First-principles data

Task: estimate the PW91 result for InGa₂AlSb₄ in #25 (-2.25% biaxial strain parallel to (100), zero out-of-plane strain).
Answer: theoretical E_g^dir 0.409 eV

Task: estimate the vdW-DF-cx result for SrPbTiSnO6 in F-43m.
Answer: theoretical E_g^dir 2.793 eV

Q: What does PBE give for CdMg4Se5 in I-4m2?
A: The theoretical E_g^dir is 1.944 eV.

Q: What does GW (G0W0 from PBEsol) give for MgGa₂SiO₆ in #187 (P = 3 GPa)?
A: The theoretical E_g^dir is 2.434 eV.

Q: What does rSCAN give for BiAlO₃ in #161 (in the unit cell of BiFeO₃)?
A: The theoretical E_g^dir is 3.572 eV.

Q: What does GW (G0W0 from PBE) give for HZO in #115?
A: The theoretical E_g^dir is 6.008 eV.

Q: What does HSE06@PBE give for Ga2SeS in P63mc (+1.5% biaxial strain in the (0001) plane)?
A: The theoretical E_g^dir is 1.620 eV.

Q: What does HSE06@PBE give for NaZnCO₃F in #187 (P = 4 GPa)?
A: The theoretical E_g^dir is 4.153 eV.

Task: estimate the HSE06@PBE result for Sn4Ge4SeTe7 in Cm (-1.5% biaxial strain in the (100) plane).
Answer: theoretical E_g^dir 0.535 eV

Q: What does PBEsol give for LiGaAsCl in #24 (under biaxial strain of -1% in the (010) plane)?
A: The theoretical E_g^dir is 1.078 eV.

Task: estimate the r2SCAN+rVV10 result for SiGe in P3m1 (-0.5% uniaxial strain along [1-100]).
Answer: theoretical E_g^dir 0.838 eV

Q: What does HSE06+D3(BJ) give for Al₄TeSeS₂ in #156 (uniaxially strained by +1.5% along [11̄00], zero transverse strain)?
A: The theoretical E_g^dir is 1.828 eV.

Task: estimate the PBEsol result for Ga₂AlN₃ in #156 (uniaxially strained by +0.8% along [0001]).
Answer: theoretical E_g^dir 2.240 eV
Measurements on Ga2AlN3 (alloy, P63mc) find a band gap of 4.09 eV (film, photoluminescence peak).

Q: What does LDA give for AlB₇N₈ in #35 (uniaxially strained by -0.5% along [100])?
A: The theoretical E_g^dir is 3.845 eV.

Task: estimate the B3LYP result for K₃PBr₆ in #225.
Answer: theoretical E_g^dir 3.750 eV

Task: estimate the HSE06 result for stannic oxide in #137.
Answer: theoretical E_g^dir 2.222 eV
In the lab, SnO2 (P42/mnm) shows a band gap of 3.6 eV (n-type).

Q: What does HSE06 give for CdHgSSe in #160 (under biaxial strain of -3% in the (0001) plane)?
A: The theoretical E_g^dir is 0.761 eV.

Q: What does LDA give for a sheet of Sb2OS2?
A: The theoretical E_g^dir is 1.870 eV.

Task: estimate the PBEsol result for SnSi₅C₆ in #156.
Answer: theoretical E_g^dir 2.379 eV

Task: estimate the r2SCAN0 result for Na₂TiO₃ in #15 (uniaxially strained by +0.5% along [001]).
Answer: theoretical E_g^dir 6.177 eV

Task: estimate the PBE result for SnSi4C5 in P3m1 (at 1.5 GPa).
Answer: theoretical E_g^dir 2.195 eV

Task: estimate the PBE result for wurtzite cadmium(II) sulfide in #186 (+1.5% biaxial strain parallel to (0001), zero out-of-plane strain).
Answer: theoretical E_g^dir 1.015 eV
In experiments on unstrained CdS (greenockite, P63mc), the band gap is 2.4 eV.

Task: estimate the HSE06@PBE result for Hf₃ZrSe₈ in #38.
Answer: theoretical E_g^dir 1.088 eV

Q: What does AM05 give for BaFCl in #129 (in the unit cell of SrFCl)?
A: The theoretical E_g^dir is 4.965 eV.

Q: What does HSEsol give for NaInBr₄ in #156?
A: The theoretical E_g^dir is 0.422 eV.

Task: estimate the rev-vdW-DF2 result for ZrSSe in #164 (remark: doubtful: the gap is so narrow that the bands may be crossed or inverted).
Answer: theoretical E_g^dir 0.651 eV

Q: What does PBE give for BaAl2HfO6 in R32?
A: The theoretical E_g^dir is 3.167 eV.

Task: estimate the r2SCAN result for yttrium tantalate in #115.
Answer: theoretical E_g^dir 3.312 eV
Experiment gives YTaO4 (C2/c) an optical gap of 5.0 eV (single crystal, absorption edge from Tauc plots of polarized transmittance).

Task: estimate the r2SCAN result for beta-zirconium nitride chloride (under biaxial strain of -3% in the (0001) plane).
Answer: theoretical E_g^dir 2.750 eV
As measured, unstrained ZrNCl (R-3m) has a smallest direct gap of 3.4 eV (at an unstated temperature, by optical absorption).

Q: What does HSE06@PBE give for Tl₃Br₂I in #187?
A: The theoretical E_g^dir is 2.195 eV.

Task: estimate the HSE06@PBE result for t-hafnium dioxide (P = 20 GPa).
Answer: theoretical E_g^dir 6.542 eV
In experiments on HfO2 (monoclinic, P21/c) at ambient pressure, the smallest direct gap is 5.61 eV (powder, 300 K, diffuse reflectance).

Q: What does r2SCAN give for Ga₂LuAlO₆ in #146 (uniaxially strained by -1% along [0001])?
A: The theoretical E_g^dir is 4.079 eV.